Computed values

formula & space group & method & result & measured \\
\hline
Pb2AlTaO6 & P4/mmm, No. 123 & r2SCAN meta-GGA & elastic modulus C13 122.9 GPa; elastic modulus C33 313.8 GPa; elastic modulus C44 118.9 GPa; polycrystalline Poisson's ratio ν (Hill average) 0.252; longitudinal sound speed in the polycrystalline material 6.020 km/s; shear sound speed (polycrystalline) 3.466 km/s & - \\
La2YLuO6 & P3m1, No. 156 & GGA-PBEsol & elastic modulus C13 102.4 GPa; elastic modulus C33 152.4 GPa; elastic modulus C44 77.34 GPa; polycrystalline Poisson's ratio ν (Hill average) 0.372; longitudinal sound speed in the polycrystalline material 5.091 km/s; shear sound speed (polycrystalline) 2.299 km/s & - \\
SnSi4C5 & P3m1, No. 156 & GFN1-xTB (tight binding) & elastic modulus C13 80.90 GPa; elastic modulus C33 423.3 GPa; elastic modulus C44 92.04 GPa & - \\
chalcopyrite LiInTe2 & I-42d, No. 122 & GGA-PBEsol & elastic modulus C13 22.66 GPa; elastic modulus C33 38.29 GPa; elastic modulus C44 14.82 GPa; polycrystalline Poisson's ratio ν (Hill average) 0.324; longitudinal sound speed in the polycrystalline material 2.866 km/s; shear sound speed (polycrystalline) 1.462 km/s & - \\
ScYAl2O6 & P-3m1 & GGA-PBEsol & elastic modulus C13 151.6 GPa; elastic modulus C33 295.1 GPa; elastic modulus C44 133.4 GPa; polycrystalline Poisson's ratio ν (Hill average) 0.292; longitudinal sound speed in the polycrystalline material 8.650 km/s; shear sound speed (polycrystalline) 4.692 km/s & - \\
ZnSnSSe & P3m1 & GGA-PBEsol & elastic modulus C13 9.23 GPa; elastic modulus C33 20.17 GPa; elastic modulus C44 8.29 GPa; polycrystalline Poisson's ratio ν (Hill average) 0.246; longitudinal sound speed in the polycrystalline material 3.030 km/s; shear sound speed (polycrystalline) 1.759 km/s & - \\
WP & P-6m2 & optB88-vdW & elastic modulus C13 160.5 GPa; elastic modulus C33 495.9 GPa; elastic modulus C44 160.4 GPa & - \\
ScZnInO4 & R3m, No. 160 & GGA-PBEsol & elastic modulus C13 95.66 GPa; elastic modulus C33 227.2 GPa; elastic modulus C44 52.19 GPa; polycrystalline Poisson's ratio ν (Hill average) 0.346; longitudinal sound speed in the polycrystalline material 6.463 km/s; shear sound speed (polycrystalline) 3.136 km/s & - \\
1T-NbTe2 & P-3m1, No. 164 & PBE+D3(BJ) & elastic modulus C13 24.51 GPa; elastic modulus C33 60.22 GPa; elastic modulus C44 31.90 GPa; polycrystalline Poisson's ratio ν (Hill average) 0.210 & - \\
Al2AsSb & P-4m2, No. 115 & r2SCAN+D3(BJ) & elastic modulus C13 49.30 GPa; elastic modulus C33 101.7 GPa; elastic modulus C44 48.55 GPa; polycrystalline Poisson's ratio ν (Hill average) 0.260; H_V (empirical estimate) 5.762 GPa; longitudinal sound speed in the polycrystalline material 5.394 km/s & - \\
Be2PI & P3m1 & PBE+D3(BJ) & elastic modulus C13 4.51 GPa; elastic modulus C33 45.60 GPa; elastic modulus C44 9.94 GPa; polycrystalline Poisson's ratio ν (Hill average) 0.240 & - \\
ScNbS4 & I-4 & GGA-PBEsol & elastic modulus C13 11.28 GPa; elastic modulus C33 22.80 GPa; elastic modulus C44 7.18 GPa; polycrystalline Poisson's ratio ν (Hill average) 0.285; longitudinal sound speed in the polycrystalline material 2.531 km/s; shear sound speed (polycrystalline) 1.387 km/s & - \\
CsTlBr2 & P-3m1, No. 164 & GGA-PBEsol & elastic modulus C13 12.44 GPa; elastic modulus C33 26.86 GPa; elastic modulus C44 10.59 GPa; polycrystalline Poisson's ratio ν (Hill average) 0.335; longitudinal sound speed in the polycrystalline material 2.160 km/s; shear sound speed (polycrystalline) 1.077 km/s & - \\
PdAl & R-3m, No. 166 & GGA-PBEsol & elastic modulus C13 107.3 GPa; elastic modulus C33 335.7 GPa; elastic modulus C44 59.08 GPa; polycrystalline Poisson's ratio ν (Hill average) 0.336; longitudinal sound speed in the polycrystalline material 5.549 km/s; shear sound speed (polycrystalline) 2.758 km/s & - \\
TiNbCN & P4/mmm, No. 123 & GGA-PBEsol & elastic modulus C13 124.4 GPa; elastic modulus C33 675.9 GPa; elastic modulus C44 168.7 GPa; polycrystalline Poisson's ratio ν (Hill average) 0.228; longitudinal sound speed in the polycrystalline material 9.253 km/s; shear sound speed (polycrystalline) 5.490 km/s & TiNbCN (alloy, Fm-3m): Poisson's ratio = 0.22 (sound velocity) \\
AuTa & P4/mmm & GGA-PBEsol & elastic modulus C13 182.6 GPa; elastic modulus C33 316.6 GPa; elastic modulus C44 131.9 GPa; polycrystalline Poisson's ratio ν (Hill average) 0.331; longitudinal sound speed in the polycrystalline material 4.232 km/s; shear sound speed (polycrystalline) 2.129 km/s & - \\
RbKH2 & P4/mmm & GGA-PBE & elastic modulus C13 5.75 GPa; elastic modulus C33 26.72 GPa; elastic modulus C44 8.89 GPa; polycrystalline Poisson's ratio ν (Hill average) 0.201; longitudinal sound speed in the polycrystalline material 3.499 km/s; shear sound speed (polycrystalline) 2.141 km/s & - \\
Mg2SnSiN4 & I-4 & GGA-PBE & elastic modulus C13 121.4 GPa; elastic modulus C33 182.2 GPa; elastic modulus C44 121.4 GPa; polycrystalline Poisson's ratio ν (Hill average) 0.272; longitudinal sound speed in the polycrystalline material 7.680 km/s; shear sound speed (polycrystalline) 4.296 km/s & - \\
ZnHfO3 & R3c, No. 161 & GGA-PBEsol & elastic modulus C13 129.3 GPa; elastic modulus C33 258.9 GPa; elastic modulus C44 80.12 GPa; polycrystalline Poisson's ratio ν (Hill average) 0.316; longitudinal sound speed in the polycrystalline material 5.891 km/s; shear sound speed (polycrystalline) 3.056 km/s & - \\
ScBi2AlO6 & P-6m2, No. 187 & GGA-PBE & elastic modulus C13 118.9 GPa; elastic modulus C33 212.9 GPa; elastic modulus C44 79.92 GPa; polycrystalline Poisson's ratio ν (Hill average) 0.356; longitudinal sound speed in the polycrystalline material 5.444 km/s; shear sound speed (polycrystalline) 2.572 km/s & - \\
Li2LuInO4 & I-4m2, No. 119 & GGA-PBE & elastic modulus C13 72.22 GPa; elastic modulus C33 66.81 GPa; elastic modulus C44 69.06 GPa & - \\
dhcp Pd & - & GGA-PBEsol & elastic modulus C13 153.4 GPa; elastic modulus C33 304.8 GPa; elastic modulus C44 42.13 GPa & - \\
ScZn2 & I4/mmm, No. 139 & GGA-PBEsol & elastic modulus C13 71.34 GPa; elastic modulus C33 125.7 GPa; elastic modulus C44 72.89 GPa; polycrystalline Poisson's ratio ν (Hill average) 0.267; longitudinal sound speed in the polycrystalline material 4.990 km/s; shear sound speed (polycrystalline) 2.812 km/s & - \\
Al4P2AsSb & P-42m & GGA-PBE & elastic modulus C13 49.80 GPa; elastic modulus C33 104.6 GPa; elastic modulus C44 49.87 GPa; polycrystalline Poisson's ratio ν (Hill average) 0.258; H_V (empirical estimate) 5.948 GPa; longitudinal sound speed in the polycrystalline material 6.128 km/s & - \\